DFT results

PBEsol run on tetragonal ordered AlP0.2As0.8 (space group I-4m2) finished: volume = 22.4 Å³/atom
r2SCAN run on HfZrTi2N4 (space group Pmmm), +1.6% biaxial strain in the (010) plane (remark: doubtful) finished: energy relative to the unstrained cell = 9.948 meV/atom
PBEsol run on orthorhombic SrZrO3 (space group Imma) finished: lattice constant a = 5.791 Å, lattice constant b = 8.129 Å, lattice constant c = 5.810 Å, density = 5.509 g/cm³, mean distance to the nearest neighbour = 2.166 Å, shortest distance from Zr to its first shell of neighbours = 2.087 Å; vs lab value: SrZrO3 (Pnma): density 5.45 g/cm³
r2SCAN run on tetragonal ordered Hf0.75Zr0.25O2 (space group P-42m), -0.75% (001) biaxial strain finished: strain normal to the (001) plane = 0.341 %
r2SCAN run on tetragonal Ni3Zn2Ga (space group P4/mmm) finished: density of states within about 0.2 eV of the Fermi level = 0.490 states/eV per atom
HSE06 run on InGaAl2N4 (space group Cm) finished: computed smallest direct gap = 2.959 eV
PET-OMat-S (machine-learned potential) run on orthorhombic Fe3CoNi (space group Fmm2), -1.2% (100) biaxial strain finished: volume = 11.3 Å³/atom
SevenNet-0 (machine-learned potential) run on YVCoCu (space group Amm2) finished: formation energy = 0.11 eV/atom
LAK run on tetragonal rutile VO2 finished: density of states within about 0.2 eV of the Fermi level = 0.420 states/eV per atom, spin polarisation near the Fermi level = 100 %, largest spin moment on one atom = 1.116 μB
PBE+U run on orthorhombic BNbO4 (space group Cmmm) finished: hole mass (harmonic mean over directions) = 0.558 m_e
PET-MAD-S 1.6 (machine-learned potential) run on monoclinic InGaO3 (space group Cm), ε_[010] = -1%, uniaxial finished: volume = 11.9 Å³/atom; vs lab value: unstrained InGaO3 (P63/mmc): volume 11.42 Å³/atom (diffraction)
rVV10 run on rhombohedral Ge2C3 (space group R-3m), at 3 GPa finished: change in volume = -3.030 %
rVV10 run on rhombohedral Bi8Te9 (space group R-3m), +2% (0001) biaxial strain finished: volume = 36.8 Å³/atom; vs lab value: unstrained Bi8Te9 (R-3m): volume 34.02 Å³/atom (diffraction)
PBE run on cubic WN2 (space group Fd-3m), ε_[001] = +4.5%, uniaxial finished: energy relative to the unstrained cell = 9.395 meV/atom, uniaxial stress, positive in tension = 2.697 GPa
rVV10 run on rhombohedral GeBiSbTe4 (space group R3m), +2% (0001) biaxial strain finished: volume = 34.0 Å³/atom
RPBE run on Mn3Fe3Ga2C2 (space group P-4m2) finished: net magnetic moment = 0.88 μB/atom